Computed values

MEAM (force field) predicts that MnFeCo₆ [P4/mmm, no. 123] (biaxially strained by +1.6% in the (110) plane) has an atomic volume of 11.5 Å3/atom. DFT-r2SCAN gives a sheet of SbOBr an electron affinity χ of 4.72 eV. RPBE gives Ta₂Cr₃NbC₆ [Pmmm, no. 47] (uniaxially strained by +1.5% along [010]) a magnetization M of 0.53 μ_B/atom. SevenNet-0 (machine-learned potential) gives HfZr4Se10 [I4/m] an atomic volume of 23.7 Å3/atom. DFT-PBE gives MgZn2S3 [Pmm2] a calculated minimum vertical band gap of 2.326 eV. DFT (LDA) gives YCd₄PO₄ [P4/mmm, no. 123] an atomic volume of 15.8 Å3/atom. GFN1-xTB (tight binding) predicts that Mo₃ReS₆Se₂ [Cm, no. 8] (shear strain of +1.5% between the [100] and [010] directions) has an average DOS within approximately ±0.4 eV of the Fermi level of 0.237 states/eV per atom. PET-OMat-S (machine-learned potential) gives Au3In4Sn2 [P3m1] a compression modulus of 43 GPa. DFT-HSE06 gives ordered In₀.₅Ga₁.₅O₃ [R3̄, no. 148] a calculated minimum vertical band gap of 3.538 eV. Measurements on In0.5Ga1.5O3 (alloy, monoclinic beta-Ga2O3 type (dominant), C2/m) find a band gap of 4.55 eV (film). DFT-PBEsol gives ordered Sn₀.₅Si₀.₅SSe [C2, no. 5] (+4.5% biaxial strain in (001), no Poisson relaxation) an average nearest-neighbour interatomic distance of 2.243 angstrom, a shortest Sn nearest-neighbour distance of 2.460 angstrom and a longest center-to-vertex distance in the Sn coordination polyhedron of 2.564 angstrom. PET-OMat-S (machine-learned potential) gives Co₂NiAl₆ [P3̄m1, no. 164] a lowest zone-centre optic mode frequency (negative when imaginary) of 96.83 1/cm. EAM (force field) gives Fe₅Co₄Pt₂Ni₃ [P4mm, no. 99] (uniaxially strained by +1.5% along [001]) an atomic volume of 11.5 Å3/atom. GFN1-xTB (tight binding) predicts that W₂MoS₆ [Cm, no. 8] (biaxially strained by -1.2% in the (001) plane) has an atomic volume of 16.7 Å3/atom. PBE+U predicts that Tb2Gd3Hg3 [P63/mcm] has an atomic volume of 29.0 Å3/atom. DFT-PBEsol predicts that CoAl₂ [P3̄m1, no. 164] (remark: without LO-TO splitting) has an ω_max(Γ) of 349 1/cm. PET-OMAD-S (machine-learned potential) predicts that Y₂BAlN₄ [Pmm2, no. 25] has a lowest zone-centre optic mode frequency (negative when imaginary) of -465.7 1/cm. DFT-HSE06 gives ordered Hf₀.₂₅Ti₀.₇₅O₂ [Immm, no. 71] (+2.25% biaxial strain in (001), no Poisson relaxation) a calculated minimum vertical band gap of 3.588 eV. DFT-r2SCAN predicts that a sheet of V2MoReSeS7 (remark: doubtful) has an electron affinity χ of 5.14 eV. DFT (LDA) predicts that MgSnGe2Sb4 [Cm] (-1.5% uniaxial strain along [010]) has an atomic volume of 24.8 Å3/atom. DFT-PBEsol gives LaScFe₄ [F4̄3m, no. 216] a crystal density of 7.580 g/cm³, an average nearest-neighbour interatomic distance of 2.641 angstrom, an a-axis length of 7.093 angstrom and an average La-site bond length (16 nearest neighbors) of 2.975 angstrom. DFT-PBE gives HfOS [P2₁3, no. 198] a m_h* (harmonic average over directions) of 0.603 m0, a G_H of 58.12 GPa, a Young's modulus (Voigt–Reuss–Hill average) of 153.6 GPa, a second-order elastic constant C11 of 219.1 GPa and a second-order elastic constant C12 of 105.2 GPa. RPBE+D3 predicts that AlBNAs [R3m, no. 160] (biaxially strained by -2.25% in the (101̄0) plane) (remark: doubtful: so small a gap may close between the k-points) has a calculated bandgap of 0.09 eV. DFT-PBE predicts that CrMoCN [R3m, no. 160] has a magnetization M of 0.31 μ_B/atom. DFT (LDA) gives a sheet of BiOI (+3% uniaxial strain along the shortest lattice vector) an average nearest-neighbour interatomic distance of 2.651 angstrom, a thickness d from the bottommost to the topmost atom of 5.982 angstrom, a shortest I nearest-neighbour distance of 3.333 angstrom, a longest center-to-vertex distance in the I coordination polyhedron of 4.199 angstrom and a resulting in-plane strain in the transverse direction of -1.013 %.